Simulation summary

crystal  space group  system  functional  theoretical minimum direct band gap [eV]  experiment
ZrTiO4  P-421m  +1% uniaxial strain along [001]  GW (G0W0 from r2SCAN)  3.963  unstrained ZrTiO4 (alloy, Pbcn): band gap 3.65 eV (diffuse reflectance at room temperature)